Computed values

| Compound | Symmetry | Case | Method | Remark | Result | measured |
|---|---|---|---|---|---|---|
| Ca3ZnAl3Ga2 | P-62m | at the lattice parameters of Ca3ZnAl3Sn2 | PBEsol | - | resistivity at 300 K 42.9 μΩ cm | - |
| Co3ZnAl2 | P4/mmm | - | HSE06 | - | bulk modulus 191 GPa | - |
| CsHSe | P21/m | - | EV93 | - | mean electron effective mass 0.44 electron masses | - |
| MgZnSi | P-62m | - | PET-OMAD-S (machine-learned potential) | - | elastic constant C44 26.23 GPa; Poisson's ratio (Hill average) 0.313; longitudinal speed of sound in a polycrystal 5.337 km/s; transverse speed of sound in a polycrystal 2.784 km/s; elastic Debye temperature 364.4 K | - |
| SrSnO3 | R-3c | - | LAK | - | volume 13.5 Å³ per atom | SrSnO3 (Pnma): volume = 13.13 Å³/atom (diffraction) |
| Sr6Te2S3Se | C2 | - | PBE0-1/3 | - | computed smallest direct gap 4.407 eV | - |
| NaMgP | P-6m2 | - | AM05 | - | computed smallest direct gap 0.857 eV | - |
| Sr2Pd | I4/mmm | - | HSE06 | without LO-TO splitting | highest zone-center phonon frequency 132 cm⁻¹ | - |
| PdNb2S4TeSe | Cm | - | r²SCAN+D3(BJ) | - | formation energy -0.92 eV per atom | - |
| Hf2PtS4Se2 | P3m1 | - | HSE06+D3(BJ) | - | lowest optical phonon at the zone centre (negative if imaginary) 26.62 cm⁻¹ | - |
| Ti3TaC2 | R-3m | - | HSEsol+SOC | - | density of states within about 0.4 eV of the Fermi level 0.503 states/eV per atom | - |
| Sc3N2 | P-3m1 | under biaxial strain of +1% in the (0001) plane | r2SCAN | - | lowest optical phonon at the zone centre (negative if imaginary) 150.0 cm⁻¹ | - |